Measurements on BiSe (Fm-3m) find a volume of 26.87 Å³/atom (diffraction). GFN1-xTB (tight binding) gives nevskite (BiSe) a V/N of 26.7 Å³/atom.
Experiment gives unstrained PbS (Fm-3m) a volume of 25.86 Å³/atom (120 K, diffraction). revPBE predicts that galena (PbS) (Fm-3m) (ε_[001] = -1.2%, uniaxial) has a V/N of 27.7 Å³/atom.
Measurements on unstrained RbH (Fm-3m) find a volume of 27.50 Å³/atom (diffraction). MACE-MPA-0 (machine-learned potential) predicts that rock-salt RbH (Fm-3m) (-3% biaxial strain in the (001) plane) has a V/N of 25.7 Å³/atom.
PBE+D3(BJ) predicts that ordered WSe₁.₂₅Te₀.₇₅ (P3m1) (+1.5% equibiaxial strain in (0001)) has a V/N of 21.9 Å³/atom.
PET-OMat-S (machine-learned potential) gives Au4NiAgSn6 (P3m1) a V/N of 22.7 Å³/atom.
DFT (LDA) gives SnPbAs₂ (R3m) a V/N of 24.3 Å³/atom.
rev-vdW-DF2 predicts that ordered GeS₀.₁₂₅Se₀.₈₇₅ (Cm) (+0.8% equibiaxial strain in (001)) has a V/N of 23.4 Å³/atom.
DFT-PBE gives Ni₅Fe₂Mn₃ (P4/mmm) a V/N of 12.1 Å³/atom.
DFT-PBE predicts that PdIr₂ (I4/mmm) (ε_[001] = -3%, uniaxial) has a V/N of 14.6 Å³/atom.
Experiment gives LaB4 (P4/mbm) a volume of 11.21 Å³/atom (diffraction). PET-MAD-S 1.6 (machine-learned potential) gives LaB₄ (P4/mbm) a V/N of 11.2 Å³/atom.
PBE+D3(BJ) gives PtSnS₄ (P2/m) (-1% equibiaxial strain in (100)) a V/N of 19.9 Å³/atom.
MACE-MPA-0+D3(BJ) (machine-learned potential) gives ordered InAl₀.₅Ga₀.₅O₃ (Cm) a V/N of 11.9 Å³/atom.
DFT-PBE predicts that Pt₃IrSi₄ (I4mm) has a V/N of 14.6 Å³/atom.
GFN1-xTB (tight binding) predicts that ordered Sn₀.₁₂₅Si₀.₈₇₅C (P3m1) (+1.2% equibiaxial strain in (0001)) has a V/N of 11.7 Å³/atom.
DFT-PBEsol gives WMo2C3 (P-6m2) (-1% uniaxial strain along [1-100]) a V/N of 10.1 Å³/atom.
PBE+U gives NiCu₃O₄ (Pmn2₁) a V/N of 11.6 Å³/atom.
DFT-PBE predicts that HfS₂ (Pca2₁) has a V/N of 20.0 Å³/atom.
In the lab, SrO (Fm-3m) shows a volume of 17.19 Å³/atom (298 K, diffraction). DFT-PBE gives rock salt SrO a V/N of 17.6 Å³/atom.
Experimentally, ZnTe (F-43m) has a volume of 28.22 Å³/atom (diffraction). rev-vdW-DF2 predicts that ZnTe (F-43m) has a V/N of 28.9 Å³/atom.
PET-OMat-S (machine-learned potential) predicts that ordered Ge₀.₁₂₅Si₀.₈₇₅C (R3m) (+1.6% equibiaxial strain in (0001)) has a V/N of 11.0 Å³/atom.
DFT-PBEsol predicts that TiLi₈O₆ (R-3) has a V/N of 8.2 Å³/atom.
In experiments on unstrained SnZnCu2Se4 (I-42m), the volume is 22.93 Å³/atom (diffraction). DFT-PBE gives stannite-type SnZnCu₂Se₄ (ε_[100] = +0.8%, uniaxial) a V/N of 24.0 Å³/atom.
DFT-PBE gives ordered NbAs₀.₂₅P₀.₇₅ (Cc) (ordered, space group Cc, 38% unlike pairs) a V/N of 16.4 Å³/atom.
PET-MAD-S 1.6 (machine-learned potential) gives Cs₄SeS₄ (P-43m) (+3% equibiaxial strain in (111)) a V/N of 39.0 Å³/atom.